Simulation summary

| crystal | system | theory | average volume per atom [Å3/atom] | lab value |
|---|---|---|---|---|
| 3C-AlN | under uniaxial strain of -1% in the [001] direction | MEAM (force field) | 10.4 | unstrained AlN (P63mc): volume = 10.43 Å³/atom (diffraction) |